- CoPd in Pm-3m, at the lattice parameters of CoNi: AM05 mean density of states in a window of roughly ±0.2 eV centred on EF 1.603 states/eV per atom, Fermi-surface average of vF 2.714 10⁵ m/s, spin polarisation of the electronic states near the Fermi level -54.01 %, highest spin moment of any atom 1.592 μ_B; vs measured: unstrained Co0.5Pd0.5 (alloy, Fm-3m): ordered moment 1.97 μB (for Co, magnetic diffuse neutron scattering)
- MnP-type zirconium monotelluride in Pnma, shear strain of +4.5% between the [010] and [001] directions: SCAN mean density of states in a window of roughly ±0.2 eV centred on EF 0.401 states/eV per atom
- Ir4AgCu in Amm2: HISS mean density of states in a window of roughly ±0.2 eV centred on EF 0.548 states/eV per atom
- Nb5Se4 in I4/m, shear strain of +0.75% between the [001] and [100] directions: GFN1-xTB (tight binding) mean density of states in a window of roughly ±0.2 eV centred on EF 1.260 states/eV per atom, strain energy Es 0.151 meV atom⁻¹, shear stress τ 0.273 GPa
- L10 NiFe in P4/mmm, +2.25% uniaxial strain along [110]: vdW-DF2 mean density of states in a window of roughly ±0.2 eV centred on EF 0.695 states/eV per atom, Fermi-surface average of vF 4.524 10⁵ m/s, spin polarisation of the electronic states near the Fermi level -57.94 %, highest spin moment of any atom 2.795 μ_B, strain energy Es 1.730 meV atom⁻¹, uniaxial stress (tension positive) 0.988 GPa; vs measured: unstrained Fe0.5Ni0.5 (alloy, Fm-3m): ordered moment 2.6 μB (for Fe, neutron diffraction and magnetometry)
- In5SbAs4 in I4/mmm, at p = 1 GPa: r2SCAN-L mean density of states in a window of roughly ±0.2 eV centred on EF 0.535 states/eV per atom
- TaMnAl2 in P4/mmm, at the lattice parameters of VMnAl2: HSEsol mean density of states in a window of roughly ±0.2 eV centred on EF 0.303 states/eV per atom, spin polarisation of the electronic states near the Fermi level -37.46 %, highest spin moment of any atom 3.423 μ_B
- Li8Ag in I4/mmm: r2SCAN meta-GGA mean density of states in a window of roughly ±0.2 eV centred on EF 0.428 states/eV per atom
- Nb7Mo in P4/mmm, -0.75% biaxial strain in the (110) plane: vdW-DF-C09 mean density of states in a window of roughly ±0.2 eV centred on EF 1.272 states/eV per atom
- BeSn2ZnTe4 in C2/m, biaxial ε∥ = -3%, (001) plane: HSE06 hybrid DFT mean density of states in a window of roughly ±0.2 eV centred on EF 0.212 states/eV per atom
- Ge3S4Te2 in P3m1: r2SCAN+D3(BJ) mean density of states in a window of roughly ±0.2 eV centred on EF 0.464 states/eV per atom
- HfPo in P6_3/mmc: HISS+SOC mean density of states in a window of roughly ±0.2 eV centred on EF 0.216 states/eV per atom
- NbRhCo4 in F-43m, magnetic configuration: parallel: MS-PBEl mean density of states in a window of roughly ±0.2 eV centred on EF 0.994 states/eV per atom, spin polarisation of the electronic states near the Fermi level -57.39 %, highest spin moment of any atom 1.669 μ_B
- BaPbBi2 in Cmcm: DFT-LDA mean density of states in a window of roughly ±0.2 eV centred on EF 0.414 states/eV per atom
- Ba3NaMg4 in P4/mmm, at the lattice parameters of Ba3SrMg4: r2SCAN+D3(BJ) mean density of states in a window of roughly ±0.2 eV centred on EF 0.883 states/eV per atom
- Ta5NbC3 in P31m: optB86b-vdW mean density of states in a window of roughly ±0.2 eV centred on EF 0.261 states/eV per atom
- 211 MAX phase vanadium aluminium carbide, biaxial ε∥ = -1.6%, (11-20) plane: DFT-LDA mean density of states in a window of roughly ±0.2 eV centred on EF 0.544 states/eV per atom
- Sc3Ag2In in P4/mmm, on the lattice of Sc3Zn2In: DFT-LDA mean density of states in a window of roughly ±0.2 eV centred on EF 0.890 states/eV per atom
- Cd3In2Al in Cmmm: GGA-PBEsol mean density of states in a window of roughly ±0.2 eV centred on EF 0.385 states/eV per atom
- nickel monogermanide (NiGe) in C2/m, biaxial ε∥ = +1%, (001) plane: GGA-PBEsol mean density of states in a window of roughly ±0.2 eV centred on EF 0.397 states/eV per atom, strain energy Es 2.083 meV atom⁻¹, mean in-plane stress (negative in compression) 2.534 GPa
- SrPdNiBiSb in P4/nmm: DFT-LDA mean density of states in a window of roughly ±0.2 eV centred on EF 0.538 states/eV per atom
- MoRuIrO6 in P3m1, ε_biax = -3.6% in the (0001) plane, all other strains zero: GGA-PBEsol mean density of states in a window of roughly ±0.2 eV centred on EF 0.407 states/eV per atom, spin polarisation of the electronic states near the Fermi level -29.78 %, highest spin moment of any atom 0.979 μ_B, strain energy Es 61.26 meV atom⁻¹, mean in-plane stress (negative in compression) -29.47 GPa
- B2 ruthenium monoaluminide, biaxial ε∥ = +1.6%, (110) plane: PBEsol+SOC mean density of states in a window of roughly ±0.2 eV centred on EF 0.796 states/eV per atom, Fermi-surface average of vF 5.447 10⁵ m/s
- Hf2InP in P6_3/mmc: AM05 mean density of states in a window of roughly ±0.2 eV centred on EF 0.292 states/eV per atom